Pt3Ni2GeSi4 (Amm2)
functional: PBEsol
volume: 14.4 Å³ per atom

Cs2Ca2AsSb (P4mm)
functional: r2SCAN
bulk modulus: 20 GPa

orthorhombic tridymite (SiO2) (C222_1), +2.4% biaxial strain parallel to (010)
functional: r2SCAN
volume: 15.6 Å³ per atom
experiment: unstrained SiO2 (C2221): volume 15.08 Å³/atom (diffraction)

L10 AuCu, (100) plane strained biaxially by -4.5%, remaining dimensions unchanged
functional: PBEsol
theoretical band gap: 0.00 eV

Ta7Ge (Pm-3)
functional: PBEsol
lowest optical phonon at the zone centre (negative if imaginary): 90.00 cm⁻¹

Be3Hg3SeTe5 (P3m1)
functional: HSE06
theoretical band gap: 0.40 eV

Sc3YN2 (P6_3/mmc)
functional: PET-MAD-S 1.6 (machine-learned potential)
volume: 16.7 Å³ per atom

1T-PtTe2, +2% biaxial strain parallel to (0001)
functional: PET-OMat-S (machine-learned potential)
volume: 26.4 Å³ per atom
experiment: unstrained PtTe2 (P-3m1): volume 24.43 Å³/atom (diffraction)

Hf4PtGa (I422)
functional: HSE06
density of states within about 0.2 eV of the Fermi level: 0.653 states/eV per atom

NbMoCr3C2 (Cm), uniaxially strained by +2% along [001]
functional: HSE06
volume: 10.6 Å³ per atom

TiZrVTe6 (Cm), +1.6% biaxial strain in the (001) plane
functional: HSE06
net moment: 0.20 μB per atom

Ge3Sn2C3 (P-6m2)
functional: MVS
density of states within about 0.2 eV of the Fermi level: 0.274 states/eV per atom

TaMoCN (P3m1), P3m1-type order, 6% pairs of dissimilar atoms
functional: r2SCAN
density of states within about 0.4 eV of the Fermi level: 0.357 states/eV per atom
energy relative to the P3m1 order with 12% unlike pairs: 11.93 meV/atom

CoRu5Sn6 (C2/m), -2.4% biaxial strain parallel to (001)
functional: r2SCAN
net moment: 0.35 μB per atom

Cs2NaScCl6 double perovskite
functional: r2SCAN
volume: 29.0 Å³ per atom

GaB3N2P2, 2D form, uniaxial ΔL/L_0 = -2% along the in-plane direction orthogonal to a shortest lattice vector
functional: LAK
remark: doubtful: the cell may not be fully relaxed
theoretical band gap: 2.04 eV

HfZr3S3Se5 (Cm)
functional: PET-OMat-S+D3(BJ) (machine-learned potential)
bulk modulus: 40 GPa

Cd6S2Se3Te (Cm), -0.8% biaxial strain in the (001) plane
functional: PBE0-1/3
theoretical band gap: 2.43 eV

Mg2Au2Ga (Immm)
functional: rev-vdW-DF2
density of states within about 0.2 eV of the Fermi level: 0.283 states/eV per atom

Fe2NiSn3 (Cmmm)
functional: PBEsol
longitudinal speed of sound in a polycrystal: 4.960 km/s
transverse speed of sound in a polycrystal: 2.703 km/s
elastic Debye temperature: 349.7 K

β-SnS, -2% biaxial strain parallel to (010)
functional: optB88-vdW
energy relative to the unstrained cell: 7.759 meV/atom
mean in-plane stress, positive in tension: -2.483 GPa

ScHf2Ru9 (R-3m), lattice fixed to that of ScHf2Fe9
functional: OFR2
density of states within about 0.4 eV of the Fermi level: 1.051 states/eV per atom

Ti3Al (P6_3/mmc), +1.2% biaxial strain parallel to (10-10)
functional: r2SCAN+D3(BJ)-ATM
volume: 16.6 Å³ per atom
experiment: unstrained Ti3Al (P63/mmc): volume 16.72 Å³/atom (300 K, diffraction)

RbK2Cu3Bi2 (R-3m)
functional: PET-MAD-S 1.6 (machine-learned potential)
elastic constant C44: 16.14 GPa
Poisson's ratio (Hill average): 0.271
longitudinal speed of sound in a polycrystal: 2.581 km/s
transverse speed of sound in a polycrystal: 1.446 km/s
elastic Debye temperature: 154.0 K